Computed values

Crystal & Space group & Functional & Result & experimental value \\
\hline
In$_2$GaAlSb$_4$ & I-4 & PET-OMat-S (machine-learned potential) & shear modulus (Hill average) 22.24 GPa; Young's modulus (Hill average) 56.41 GPa; elastic constant C11 60.72 GPa; elastic constant C12 30.83 GPa; elastic constant C13 30.55 GPa; elastic constant C33 59.60 GPa & - \\
antifluorite dimagnesium germanide & Fm-3m & PET-OMAD-S (machine-learned potential) & shear modulus (Hill average) 35.30 GPa; Young's modulus (Hill average) 85.25 GPa; elastic constant C11 95.55 GPa; elastic constant C12 25.04 GPa; elastic constant C44 35.34 GPa; Poisson's ratio (Hill average) 0.207 & shear modulus = 46.8 GPa (Voigt average from measured stiffnesses), C11 = 117.9 GPa, C12 = 23 GPa (single crystal, 298 K, adiabatic), C44 = 46.5 GPa (sound velocities) \\
B2 ScAg & Pm-3m & PET-OMat-S (machine-learned potential) & shear modulus (Hill average) 23.00 GPa; Young's modulus (Hill average) 62.74 GPa; elastic constant C11 89.70 GPa; elastic constant C12 70.57 GPa; elastic constant C44 40.80 GPa; Poisson's ratio (Hill average) 0.364 & - \\
B$_6$N$_5$P & P-6m2 & GFN1-xTB (tight binding) & shear modulus (Hill average) 53.42 GPa; Young's modulus (Hill average) 139.4 GPa; elastic constant C11 657.1 GPa; elastic constant C12 318.3 GPa; elastic constant C13 5.15 GPa; elastic constant C33 17.01 GPa & - \\
Cs$_2$AgScF$_6$ & Fm-3m & MACE-MPA-0 (machine-learned potential) & shear modulus (Hill average) 5.39 GPa; Young's modulus (Hill average) 15.29 GPa; elastic constant C11 33.92 GPa; elastic constant C12 30.22 GPa; elastic constant C44 10.60 GPa; Poisson's ratio (Hill average) 0.419 & - \\
In$_2$GaAs$_3$ & P3m1 & PBE & shear modulus (Hill average) 28.10 GPa; Young's modulus (Hill average) 71.26 GPa; elastic constant C11 92.28 GPa; elastic constant C12 32.45 GPa; elastic constant C13 27.03 GPa; elastic constant C33 103.5 GPa & - \\
Sc$_2$InBN$_4$ & P2/m & PET-OMat-S (machine-learned potential) & shear modulus (Hill average) 47.49 GPa; Young's modulus (Hill average) 122.5 GPa & - \\
ScNbGe$_2$ & Pmn2$_1$ & PET-OMat-S (machine-learned potential) & shear modulus (Hill average) 58.27 GPa; Young's modulus (Hill average) 149.6 GPa & - \\
palladium (Pd) & - & GFN1-xTB (tight binding) & shear modulus (Hill average) 8.19 GPa; Young's modulus (Hill average) 24.13 GPa; elastic constant C11 151.1 GPa; elastic constant C12 148.8 GPa; elastic constant C44 21.99 GPa; Poisson's ratio (Hill average) 0.473 & shear modulus = 46.15 GPa (cubic, 298 K), Young's modulus = 117 GPa (fcc), C11 = 227 GPa (single crystal), C12 = 176.1 GPa (fcc), C44 = 71.7 GPa (at room temperature, on a single crystal), Poisson's ratio = 0.39 (fcc) \\
YGa$_2$N$_3$ & Immm & PBEsol & shear modulus (Hill average) 79.73 GPa; Young's modulus (Hill average) 209.8 GPa; Poisson's ratio (Hill average) 0.316; longitudinal speed of sound in a polycrystal 6.655 km/s; transverse speed of sound in a polycrystal 3.454 km/s & - \\
MnZnS$_2$ & Cm & MACE-MPA-0 (machine-learned potential) & shear modulus (Hill average) 17.01 GPa; Young's modulus (Hill average) 46.31 GPa; highest zone-centre vibration of the computed cell 300.9 cm⁻¹; Poisson's ratio (Hill average) 0.361; longitudinal speed of sound in a polycrystal 4.630 km/s; transverse speed of sound in a polycrystal 2.160 km/s & - \\
CdFeO$_2$ & P4/mmm & SevenNet-l3i5 (machine-learned potential) & shear modulus (Hill average) 37.73 GPa; Young's modulus (Hill average) 103.6 GPa; elastic constant C11 253.0 GPa; elastic constant C12 164.4 GPa; elastic constant C13 73.46 GPa; elastic constant C33 162.9 GPa & - \\
MoCoNi & P3m1 & PET-OMat-S (machine-learned potential) & shear modulus (Hill average) 51.56 GPa; Young's modulus (Hill average) 142.1 GPa; elastic constant C11 276.0 GPa; elastic constant C12 200.0 GPa; elastic constant C13 102.9 GPa; elastic constant C33 381.6 GPa & - \\
HfGe2SiO8 & Cmm2 & PET-MAD-S 1.6 (machine-learned potential) & shear modulus (Hill average) 145.6 GPa; Young's modulus (Hill average) 364.9 GPa & - \\
MnSnS3 & R3 & MACE-MPA-0 (machine-learned potential) & shear modulus (Hill average) 21.70 GPa; Young's modulus (Hill average) 56.31 GPa; elastic constant C11 99.00 GPa; elastic constant C12 42.20 GPa; elastic constant C13 22.74 GPa; elastic constant C33 61.67 GPa & - \\
Mg$_3$ZnO$_4$ & Cmmm & PBEsol & shear modulus (Hill average) 107.0 GPa; Young's modulus (Hill average) 264.5 GPa; energy relative to the C2/m structure 0.79 meV/atom & - \\